Calculations on orthorhombic Ba₂PtAu in No. 38 (in the Ca₂PtAu lattice) with PBEsol yield an average DOS within approximately ±0.2 eV of the Fermi level of 0.477 states/eV per atom and a mean Fermi velocity ⟨v_F⟩ of 6.068 10⁵ m/s.
Calculations on trigonal germanium(IV) oxide in No. 164 with LDA yield a volume of 11 Å³/atom. In experiments on GeO2 (P42/mnm), the volume is 9.23 Å³/atom (diffraction).
Calculations on rhombohedral Mn₃MoS₈ in No. 166 with HSE06 (remark: doubtful: it includes the strain energy of another functional's geometry) yield a ΔE_mix vs. R3̄m MnS₂ and R3̄m MoS₂ of 34.17 meV atom⁻¹.
Calculations on orthorhombic VWRhPd in No. 47 with HSE06 yield an average DOS within approximately ±0.2 eV of the Fermi level of 0.458 states/eV per atom, a mean Fermi velocity ⟨v_F⟩ of 6.353 10⁵ m/s, a Hill-averaged shear modulus G_H of 142.4 GPa, an E_VRH of 364.8 GPa, a VRH Poisson's ratio of 0.281 and a v_L (polycrystal) of 5.962 km/s.
Calculations on orthorhombic V₆Cu₃Ag in No. 38 with PBEsol yield a v_L (polycrystal) of 5.889 km/s, a polycrystalline transverse sound velocity of 2.895 km/s and a Debye temperature from elastic constants of 412.9 K.
With vdW-DF-C09, we obtain for rhombohedral In₂B₃P₄As in No. 160 an average DOS within approximately ±0.2 eV of the Fermi level of 0.116 states/eV per atom.
Calculations on cubic perovskite calcium zirconium trioxide with HISS (remark: without LO-TO splitting) yield a maximum zone-center phonon frequency (no LO-TO splitting) of 630 1/cm.
Calculations on Ba2Lu2O5 in P4/mmm (+3% biaxial strain in the (001) plane) with PBEsol yield a strain energy E_s of 21.87 meV atom⁻¹ and an average in-plane normal stress (+ tensile, − compressive) of 6.800 GPa.
Calculations on tetragonal Zr₂RuIn in No. 123 (P = 4 GPa) with PET-OMAD-S (machine-learned potential) (remark: without LO-TO splitting) yield a maximum zone-center phonon frequency (no LO-TO splitting) of 212 1/cm.
Calculations on tetragonal Sc₃CoIn₂ in No. 123 ((110) plane strained biaxially by +2.4%, remaining dimensions unchanged) with r2SCAN (remark: without LO-TO splitting) yield a maximum zone-center phonon frequency (no LO-TO splitting) of 252 1/cm.
Calculations on monoclinic GaAlB₂P₄ in No. 6 (under biaxial strain of -2.4% in the (100) plane) with MACE-MPA-0 (machine-learned potential) yield a volume of 15 Å³/atom.
Calculations on KAcSnPbSe4 in I-4m2 with PET-MAD-S 1.6 (machine-learned potential) (remark: doubtful: the cell and its end members may not have kept one structure) yield a ΔE_mix vs. I4/mmm KAcPb₂Se₄ and I4/mmm KAcSn₂Se₄ of 0.843 meV atom⁻¹.
With r2SCAN+rVV10, we obtain for rhombohedral Pb₂SeBr₂ in No. 166 a directional harmonic mean hole mass ⟨1/m_h*⟩⁻¹ of 0.527 m_e.
Calculations on rhombohedral CrNiF₆ in No. 148 with r2SCAN yield an E_f of -2.6 eV per atom.
Calculations on Ti2PtAuIn2 in P-6m2 with PBEsol yield a C33 of 225.1 GPa, a C44 of 32.86 GPa, a Drude plasma energy ħω_p averaged over directions of 4.450 eV, an in-plane Drude plasma frequency of 2.826 eV, an ω_p ∥ c of 6.591 eV and a (ρλ)_avg over directions of 10.60 10⁻¹⁶ Ω m².
Calculations on NaAg3ZrSe4 in P-43m (-2% biaxial strain in the (111) plane) with r2SCAN yield a calculated band gap of 1.5 eV.
With r2SCAN+SOC, we obtain for tetragonal Ta₂Nb₄Mo₃W₃ in No. 139 an E_f of -0.1 eV per atom.
With rev-vdW-DF2, we obtain for trigonal ZrTaSeTe₃ in No. 156 a lowest ω_opt(Γ) (< 0 if imaginary) of 21.57 1/cm.
Calculations on tetragonal PtZn₂Cu₄ in No. 139 with MACE-MPA-0 (machine-learned potential) yield a Hill-averaged shear modulus G_H of 45.66 GPa, an E_VRH of 121.6 GPa, a C11 of 224.1 GPa, a C12 of 49.42 GPa, a C13 of 94.50 GPa and a C33 of 157.2 GPa.
Calculations on tetragonal MgNiO₂ in No. 123 with HSE06 yield a magnetization M of 0.5 Bohr magnetons per atom.
Calculations on monoclinic Ag₂CdSiS₃Te in No. 8 with PBEsol yield a volume of 23 Å³/atom.
With PBEsol, we obtain for scheelite-type CaMoO4 in I41/a (+1% biaxial strain in the (001) plane) (remark: without LO-TO splitting) a maximum zone-center phonon frequency (no LO-TO splitting) of 875 1/cm. Measurements on unstrained CaMoO4 (scheelite, I41/a) find a highest zone-centre phonon of 880 cm⁻¹ (powder, Raman).
With HSEsol, we obtain for monoclinic NaLiCdO₂ in No. 12 (under biaxial strain of +1.5% in the (001) plane) a volume of 13 Å³/atom.
With PET-OMat-S (machine-learned potential), we obtain for monoclinic Ca₄Zn₂Ni₃Ru in No. 8 a Hill-averaged shear modulus G_H of 28.51 GPa, an E_VRH of 74.25 GPa, a highest zone-center phonon frequency of the computed cell of 234.7 1/cm, a ΔE_mix vs. Immm Ca₂ZnNi₂ and Immm Ca₂ZnRu₂ of 17.51 meV atom⁻¹, a VRH Poisson's ratio of 0.302 and a v_L (polycrystal) of 4.571 km/s.
Calculations on Na2Li2Cl3Br in P4/mmm with BEEF-vdW yield a conduction-band effective mass of 0.42 m_e.
Calculations on CaGa2B2O7 in R32 with r2SCAN yield an E_f of -2.5 eV per atom.
With HSE06, we obtain for cubic ScNiAs in No. 216 a volume of 16 Å³/atom.
Calculations on trigonal CsNaAg₂Se₂ in No. 164 with MS-PBEl yield a calculated direct gap E_g,dir of 0.280 eV.
Calculations on Fr2AgGaF6 in Fm-3m (-0.75% biaxial strain in the (111) plane) with r2SCAN yield a volume of 18 Å³/atom.
With MACE-MPA-0 (machine-learned potential), we obtain for tetragonal Sc₂HfLi in No. 123 a Hill-averaged shear modulus G_H of 27.93 GPa, an E_VRH of 67.85 GPa, a C11 of 120.9 GPa, a C12 of 1.95 GPa, a C13 of 26.84 GPa and a C33 of 38.79 GPa.
Calculations on cubic Ti₃Te in No. 223 with PBEsol yield an E_f of -0.4 eV per atom.
With PBEsol, we obtain for triclinic ZrAuGaSn in No. 2 a volume of 19 Å³/atom.